Simulation summary

FeB-type HfSi (space group Pnma), (010) surface, 5.6 Å film; DFT-PBEsol; density of states N(E) averaged over approximately EF ± 0.2 eV: 0.391 states/eV per atom
CoPtSi2 (space group Pmc21), (010) facet, t_film = 11.8 Å; DFT-PBE; vacuum work function: 4.55 eV
SnCO4 (space group I-4), (100) surface, 4.8 Å film; MACE-MPA-0 (machine-learned potential); surface formation energy: 0.46 J m⁻²
Sc3InAl2N6 (space group P4mm), neutral N self-interstitial, 48-atom simulation cell; DFT (r2SCAN) (remark: doubtful); M_tot per cell: 0.111 μB; highest spin magnetic moment among all atomic sites: 0.018 μB
NiFe, slab model of the (110) surface, ~9 Å thick ({100} of the parent cubic lattice), outermost Fe replaced by Ru; DFT-PBEsol (remark: doubtful); density of states N(E) averaged over approximately EF ± 0.2 eV: 1.269 states/eV per atom
ZrSnS4, slab model of the (110) surface, ~8 Å slab cut parallel to the {100} planes of the cubic parent structure; DFT-PBEsol; E_vac − E_VBM: 6.19 eV
Ag3Au2InSn2 (space group Pm), Pd replacing Ag (12-fold site), 16.7% Pd-doped; LAK (remark: doubtful); density of states N(E) averaged over approximately EF ± 0.4 eV: 0.328 states/eV per atom
MoVS3Te (space group Pm), two-dimensional crystal, N = 2 layers; PBE+D3(BJ) (remark: doubtful); vacuum work function: 5.73 eV
Cd2SeTe (space group P-4m2), neutral Te vacancy, under +2% of biaxial strain in the (001) plane, 32-atom cell, from the pure elements; PET-OMat-S (machine-learned potential); formation energy E_f: 2.24 eV
B19 TiAu, (110) facet, t_film = 7.3 Å; DFT-PBE; vacuum work function: 4.04 eV
chromium(III) fluoride (space group R-3c); DFT-PBEsol; lattice parameter a: 4.908 Å; c: 13.22 Å [measured: a = 4.986, c = 13.214 Å (time-of-flight neutron powder diffraction)]
hcp Cu (space group P63/mmc), (11-20) surface, 3.8 Å film; DFT-PBEsol; density of states N(E) averaged over approximately EF ± 0.2 eV: 0.283 states/eV per atom
GaBN2 (space group P3m1); HSE06@PBE; calculated maximum gap around the Fermi energy: 4.439 eV; calculated ε(lowest unoccupied) − ε(highest occupied): 4.439 eV
magnesium germanium nitride (space group R3m), (11-20) facet, t_film = 8.0 Å; DFT (r2SCAN); calculated E_gap: 1.01 eV [measured: MgGeN2 (Pna21): band gap = 4.28 eV (film, optical transmittance)]
CsBC7 (space group Amm2); DFT-PBEsol; lattice parameter a: 5.899 Å; b-axis lattice constant: 5.049 Å; c: 8.746 Å
ordered Mg0.5Cd0.25Zn0.25O (space group P3m1), (11-20) facet, t_film = 4.9 Å; DFT (LDA); E_vac − E_VBM: 5.93 eV